Simulation summary

hexagonal Sb$_2$Si$_3$O$_9$ [P6$_3$/m] | HSE06 | computed energy band gap: 5.67 eV
monoclinic Ir$_2$Fe$_3$(11$\bar{2}$) surface [C2/m] | r2SCAN | surface energy per unit area: 2.25 J m-2
trigonal IrBe$_{35}$O$_{36}$ [P3m1] | r2SCAN | mean atomic volume: 7.1 Å^3/atom
monoclinic CoGd$_2$Ge$_2$ [C2/m] | r2SCAN | maximum atomic magnetic moment μ$_{max}$: 7.28 μB | net magnetization: 0.00 T | magnitude of the spin polarisation of the Fermi-level density of states: 0.00 %
trigonal Fe$_4$MnTi [P$\bar{3}$m1], neutral Mn vacancy | r2SCAN | change in net spin moment caused by a single vacancy: -2.12 μB
monoclinic MnBi$_2$Se$_4$ [C2/m] | r²SCAN+rVV10 | maximum atomic magnetic moment μ$_{max}$: 4.38 μB | net magnetization: 0.00 T | energy of the lowest non-ferromagnetic order relative to the ferromagnetic state: -14 meV per magnetic atom [experiment: ordered moment = 3.45 μB (single crystal, for Mn, 4.2 K, single-crystal neutron diffraction)]
ZrCl3 [C2/m] | HSE06 | computed direct band gap: 1.46 eV | computed E$_{gap}$ with SO coupling: 1.27 eV
tetragonal LiGeBO$_4$(211) surface [I$\bar{4}$] | r2SCAN (remark: may be polar) | surface energy per unit area: 1.51 J m-2